Computed values

According to hybrid DFT (HSE06), Y3Sc3Al2N8 [R3m] (+1.5% uniaxial strain along [1-100], other dimensions held) has a computed band gap E$_g$ of 1.08 eV.

At the BLYP level, Ba1 Cu1 La1 S2 Se1 [Cmcm] (under biaxial strain of +3% in the (100) plane) shows a computed band gap E$_g$ of 1.22 eV.

According to hybrid DFT (HSE06), Cs1 Mo1 O6 Se1 [P312] has a computed band gap E$_g$ of 0.00 eV.

According to hybrid DFT (HSE06), HfTiAsP [P63mc] has a computed band gap E$_g$ of 0.00 eV.

According to hybrid DFT (HSE06), Cd2 Hg2 Mg1 S5 [R3m] (at a pressure of 8 GPa) has a computed band gap E$_g$ of 1.63 eV.

According to DSH, C$_{10}$H$_8$N$_2$S$_2$ [P2$_1$/c] (at a pressure of 4.5 GPa) has a computed band gap E$_g$ of 4.10 eV.

At the MVS level, C4 Lu1 Mn4 Sc1 [F222] (under biaxial strain of +2.4% in the (001) plane) shows a computed band gap E$_g$ of 0.00 eV.

According to TM, WMoTe4 [Amm2] has a computed band gap E$_g$ of 0.96 eV.

At the HSE06+D3(BJ) level, Nb1 S3 Te3 W2 [Cm] (under biaxial strain of +2.4% in the (100) plane) shows a computed band gap E$_g$ of 0.00 eV.

At the DFT (PBEsol) level, Ti2Mo2Ru [I4/mmm] (-1.2% uniaxial strain along [100]) shows a computed band gap E$_g$ of 0.00 eV.

According to HSEsol, Ge2TeS3 [C2] (+1% uniaxial strain along [010]) has a computed band gap E$_g$ of 2.56 eV.

According to DFT (r2SCAN), Ag2 Nb2 S5 Se1 [Cm] (at a pressure of 3 GPa) has a computed band gap E$_g$ of 0.00 eV.

At the hybrid DFT (HSE06) level, Nb1 O6 Rb2 Ta1 [Imm2] (+1.12% shear deformation between [010] and [100]) shows a computed band gap E$_g$ of 3.86 eV.

According to hybrid DFT (HSE06), alpha-ThSi2-type LaSi$_2$ [I4$_1$/amd] has a computed band gap E$_g$ of 0.00 eV. In experiments on LaSi2 (I41/amd), the band gap is 0 eV (a metal, no gap).

At the hybrid DFT (HSE06) level, Te [P3$_1$21] (+2.4% uniaxial deformation along [0001], cell otherwise fixed) shows a computed band gap E$_g$ of 0.81 eV. Measurements on unstrained Te (P3121) find a band gap of 0.33 eV (0 K).

At the DD-RSH-CAM level, Lu2 S1 Se2 [C2] shows a computed band gap E$_g$ of 2.36 eV.

At the HSE06+D3(BJ) level, V2MoSe6 [P1] (P1 order) shows a computed band gap E$_g$ of 0.00 eV.

At the AM05 level, Cu2 Ge1 Se3 [Cc] (+1% uniaxial strain parallel to [100]) shows a computed band gap E$_g$ of 0.00 eV. Experimentally, unstrained Cu2 Ge1 Se3 (Cc) has a band gap of 0.81 eV (300 K, optical absorption edge).

At the DFT (r2SCAN) level, CoTeMoO6 [P21212] (remark: not the ground state) shows a computed band gap E$_g$ of 1.58 eV.

At the evGW0@r2SCAN level, Al2 B1 In2 P5 [Cm] (under biaxial strain of -1.2% in the (010) plane) shows a computed band gap E$_g$ of 1.49 eV.

At the optB88-vdW level, Cu7 Nb6 [R$\bar{3}$m] shows a computed band gap E$_g$ of 0.00 eV.

At the MS2 level, Co3 Ni1 [P4/nmm] shows a computed band gap E$_g$ of 0.00 eV.

According to HSE06+D3, C$_6$H$_{16}$CoN$_{10}$O$_8$ [P$\bar{1}$] (under biaxial strain of +2.4% in the (001) plane) has a computed band gap E$_g$ of 5.06 eV.

At the DFT (r2SCAN) level, RuFe3Cd4 [P4/mmm] shows a computed band gap E$_g$ of 0.00 eV.